First-principles data

Compound	Symmetry	System	expt.	Functional	Volume [Å3/atom]
orthorhombic WMo3S8	#44	under biaxial strain of +1% in the (010) plane	-	PBE+D3(BJ)	17.6
Al4P2AsSb	P-42m	-	-	PET-OMAD-S (machine-learned potential)	23.0
trigonal GaAlNP	#156	under biaxial strain of +1% in the (0001) plane	-	DFT (LDA)	15.0
trigonal Na3LiS4	#164	under biaxial strain of +2.4% in the (0001) plane	-	DFT-PBEsol	21.1
tetragonal PtPd3CuAl3	#99	under biaxial strain of -2.4% in the (100) plane	-	DFT-PBE	14.3
orthorhombic SrPbPI	#25	-	-	rVV10	44.1
rhombohedral MgBi2TiO6	#148	-	-	DFT-PBEsol	12.2
tetragonal silicon disulfide	-	-	volume 21.34 Å³/atom (diffraction)	PET-OMAD-S+D3(BJ) (machine-learned potential)	20.2